{"formula": "Zn2Co3NiO8", "sg": "R-3m", "xc": "DFT (r2SCAN)", "net spin moment [μB/atom]": 0.1}
{"formula": "CdMnTe2", "sg": "No. 156", "xc": "SevenNet-0 (machine-learned potential)", "remark": "not the ground state", "lowest ω_opt(Γ) (< 0 if imaginary) [cm-1]": 29.85}
{"formula": "TaMoO4", "sg": "Pm", "xc": "rev-vdW-DF2", "D_calc [g/cm^3]": 7.891, "mean NN distance [Å]": 2.053, "unit-cell parameter a [Å]": 5.033, "b [Å]": 2.900, "lattice constant c [Å]": 5.192, "cell angle beta (conventional cell) [deg]": 108.8}
{"formula": "GeTiO4", "sg": "No. 149", "case": "under biaxial strain of +1% in the (0001) plane, other dimensions fixed", "xc": "DFT (PBEsol)", "remark": "doubtful", "harmonic mean of the directional hole effective masses [m₀]": 2.461}
{"formula": "HfTi2VS8", "sg": "No. 3", "xc": "AM05", "remark": "doubtful: it includes the strain energy of another functional's geometry", "enthalpy of formation [eV atom⁻¹]": -1.0}
{"formula": "Ba2ZrVO6", "sg": "No. 123", "xc": "rSCAN", "near-Fermi-level density of states (DOS, window half-width ≈ 0.2 eV) [states/eV per atom]": 0.214, "spin polarization P close to the Fermi level [%]": 100, "largest local magnetic moment (spin contribution) [μ_B]": 1.024}
{"formula": "SnGe3Se4", "sg": "Cm", "xc": "hybrid DFT (HSE06)", "remark": "doubtful: the gap is so narrow that the bands may be crossed or inverted", "computed band gap Eg [eV]": 0.1}
{"formula": "Ba2InSbSe5", "sg": "No. 36", "xc": "DFT-LDA", "average electron effective mass [m₀]": 0.19}
{"formula": "PbSrZr2O6", "sg": "No. 65", "xc": "SevenNet-0+D3(BJ) (machine-learned potential)", "lowest ω_opt(Γ) (< 0 if imaginary) [cm-1]": -90.32}
{"formula": "TaWO4", "sg": "No. 119", "xc": "DFT (r2SCAN)", "enthalpy of formation [eV atom⁻¹]": -2.4}
{"formula": "Zr3N2O3", "sg": "No. 36", "case": "-0.75% equibiaxial strain in (001)", "xc": "DFT (r2SCAN)", "unit-cell parameter a [Å]": 3.937, "b [Å]": 10.67, "lattice constant c [Å]": 10.86, "D_calc [g/cm^3]": 5.091, "mean NN distance [Å]": 2.068, "minimum distance from N to its nearest neighbors [Å]": 2.038}
{"formula": "MoSeS", "sg": "No. 187", "xc": "DFT (r2SCAN)", "computed band gap Eg [eV]": 0.5, "lab value": "MoSeS (Janus 1H monolayer, P3m1): optical gap = 1.75 eV (monolayer, 77 K, photoluminescence)"}
{"formula": "ordered NaTa0.5Nb0.5O3", "sg": "No. 148", "xc": "MACE-MPA-0+D3(BJ) (machine-learned potential)", "remark": "without LO-TO splitting", "maximum zone-center phonon frequency (no LO-TO splitting) [cm-1]": 927}
{"formula": "HfSeS", "sg": "No. 156", "xc": "r2SCAN+D3(BJ)", "harmonic mean of the directional hole effective masses [m₀]": 0.332}
{"formula": "Na3As-type Na3Sb", "case": "pressure: 2 GPa", "xc": "GLLB-SC", "computed band gap Eg [eV]": 2.2, "lab value": "Na3Sb (hexagonal, P63/mmc): band gap = 1.1 eV (n-type photocathode)"}
{"formula": "Zr3Si2", "sg": "No. 127", "xc": "DFT-LDA", "near-Fermi-level density of states (DOS, window half-width ≈ 0.2 eV) [states/eV per atom]": 0.735}